| Compound | Space group | System | Functional | Remark | Result | experiment |
|---|---|---|---|---|---|---|
| PbSO₃ | P2₁/m, no. 11 | -1% strain applied along the [001] axis | PET-OMat-S (machine-learned potential) | - | mean atomic volume 15.3 Å³/atom | unstrained PbSO3 (P21/m): volume 14.77 Å³/atom (diffraction) |
| Li₂SnN₂ | P3̄m1, no. 164 | +1.5% strain applied along the [0001] axis | GGA-PBEsol | - | static relative permittivity 17.2 | - |
| ScAl₃N₄ | Pm, no. 6 | - | GGA-PBEsol | - | formation energy per atom -1.70 eV/atom | - |
| Au | Fm-3m | - | GGA-PBEsol | doubtful | elastic tensor component C11 192.8 GPa; elastic tensor component C12 166.4 GPa; ν (Hill average) 0.435; longitudinal wave speed c_L in a polycrystal 3.278 km s⁻¹ | C11 186 GPa (single crystal, 298 K, adiabatic), C12 163.8 GPa (fcc, single crystal, 298 K, adiabatic), Poisson's ratio 0.42 (hard drawn), longitudinal speed of sound 3240 m/s (293 K, hard-drawn) |
| quartz-type BeF₂ | P3₁21, no. 152 | - | GGA-PBE | - | calculated band gap 8.28 eV | - |
| B1 CaS | - | +2% strain applied along the [001] axis | GGA-PBE | without LO-TO splitting | top zone-centre optical mode 222 cm-1 | unstrained CaS (Fm-3m): highest zone-centre phonon 229 cm⁻¹ (single crystal, infrared reflection) |
| rock-salt HfN | Fm3̄m, no. 225 | -1.5% (001) biaxial strain, out-of-plane dimension fixed | r²SCAN | - | density of electronic states g(E) within roughly 0.2 eV on either side of the Fermi level 0.282 states/eV per atom; mean magnitude of the group velocity on the Fermi surface 11.46 10⁵ m/s | - |
| Al₄MgZnO₈ | F4̄3m, no. 216 | under biaxial strain of -1% in the (111) plane | HSE06@PBE | - | calculated band gap 6.23 eV | - |
| PbSiGe2 | R3m | - | r²SCAN | doubtful: it includes the strain energy of another functional's geometry | energy relative to the ordered P4̄m2 structure 20.28 meV per atom | - |
| AuAlTi2O6 | Pmm2 | - | GGA-PBEsol | - | calculated minimum direct band gap 1.385 eV | - |
| Ag₂In₂TeSe₃ | Fmm2, no. 42 | - | MACE-MPA-0 (machine-learned potential) | - | mean atomic volume 30.5 Å³/atom | - |
| HfTi₃Si₄ | Pm, no. 6 | under biaxial strain of +1% in the (001) plane | GGA-PBEsol | - | unit-cell parameter a 5.085 Å; lattice parameter b 3.690 Å; lattice parameter c 6.507 Å; calculated density 5.908 g/cm³; average nearest-neighbor distance ⟨d_NN⟩ 2.506 Å; minimum first-shell coordination distance d_min of Ti 2.553 Å | - |
| KBiHf₂O₆ | Pmm2, no. 25 | uniaxial ε_[010] = +3%, ε_⊥ = 0 | r²SCAN | doubtful | CBM effective mass 1.19 mₑ | - |
| Al3B5N8 | P3m1 | - | PBE+D3(BJ) | - | density of electronic states g(E) within roughly 0.4 eV on either side of the Fermi level 0.183 states/eV per atom | - |
| β-Mg₂P₂O₇ | C2/m, no. 12 | - | GGA-PBEsol | - | hole effective mass (harmonic mean over directions) 2.180 mₑ | - |
| In2NAs | P3m1 | on the lattice of In2NP | GGA-PBEsol | - | density of electronic states g(E) within roughly 0.2 eV on either side of the Fermi level 0.166 states/eV per atom; mean magnitude of the group velocity on the Fermi surface 3.988 10⁵ m/s | - |
| Ru₂MnO₆ | R3̄m, no. 166 | - | PBE+U | - | unit-cell parameter a 9.702 Å; lattice parameter c 10.66 Å | - |
| Eu₃Pd₄Ge₄ | I4̄3m, no. 217 | - | PBE+U | - | magnetic moment per atom 1.96 μ_B/atom | - |
| wurtzite ZnTe | P63mc | - | PET-MAD-S 1.6 (machine-learned potential) | - | formation energy per atom -0.59 eV/atom | ZnTe (F-43m): formation enthalpy -28.1 kcal/mol (298 K) |
| GaAlSe3 | C2/m | - | PET-OMat-S (machine-learned potential) | - | lowest optical phonon frequency at Γ (imaginary shown as negative) -63.95 cm-1 | - |
| In5P4As | R3m | - | GFN1-xTB (tight binding) | without LO-TO splitting | top zone-centre optical mode 349 cm-1 | - |
| Ga₄Se₃S | R3m, no. 160 | - | PET-OMat-S+D3(BJ) (machine-learned potential) | - | lowest optical phonon frequency at Γ (imaginary shown as negative) 20.31 cm-1 | - |
| GaSb | - | sheet | DFT-LDA | doubtful | density of electronic states g(E) within roughly 0.2 eV on either side of the Fermi level 0.239 states/eV per atom | - |
| Mn2FeNi | P4/mmm | - | GGA-PBE | - | mean atomic volume 11.9 Å³/atom | - |
| BaO | P4/nmm, no. 129 | - | r²SCAN+D3(BJ) | - | hole effective mass (harmonic mean over directions) 1.668 mₑ | - |
| Ga₄Al₂N₃P₃ | P3m1, no. 156 | - | GGA-PBEsol | - | compression modulus 114 GPa | - |
| TiSiC₂ | P3m1, no. 156 | - | PET-MAD-S 1.6 (machine-learned potential) | - | elastic tensor component C44 76.51 GPa; ν (Hill average) 0.258; longitudinal wave speed c_L in a polycrystal 9.555 km s⁻¹; transverse elastic wave velocity in the polycrystal 5.459 km s⁻¹; Debye temperature from elastic constants 795.9 K | - |
| Ag₂CuSn | P3m1, no. 156 | at p = 7.5 GPa | r²SCAN | doubtful | mean magnitude of the group velocity on the Fermi surface 9.722 10⁵ m/s | - |
| rutile TiO2 | P42/mnm | -1.5% biaxial strain in the (001) plane | GW (G0W0 from PBE) | - | calculated band gap 3.19 eV | unstrained TiO2 (rutile, P42/mnm): band gap 3.03 eV |
| Ga₂InP₃ | P3m1, no. 156 | under biaxial strain of -2.25% in the (0001) plane | r²SCAN | - | mean atomic volume 21.3 Å³/atom | - |
| Ru3Ir | P-3m1 | -2% biaxial strain in the (11-20) plane | r²SCAN | - | unit-cell parameter a 2.684 Å; lattice parameter c 16.88 Å; calculated density 15.37 g/cm³; average nearest-neighbor distance ⟨d_NN⟩ 2.596 Å; minimum first-shell coordination distance d_min of Ir 2.629 Å; longest Ir–neighbour distance in the first coordination sphere 2.753 Å | - |
| CdZn2Se3 | P3m1 | P3m1 order with 17% unlike pairs | GGA-PBE | - | mean atomic volume 25.6 Å³/atom | - |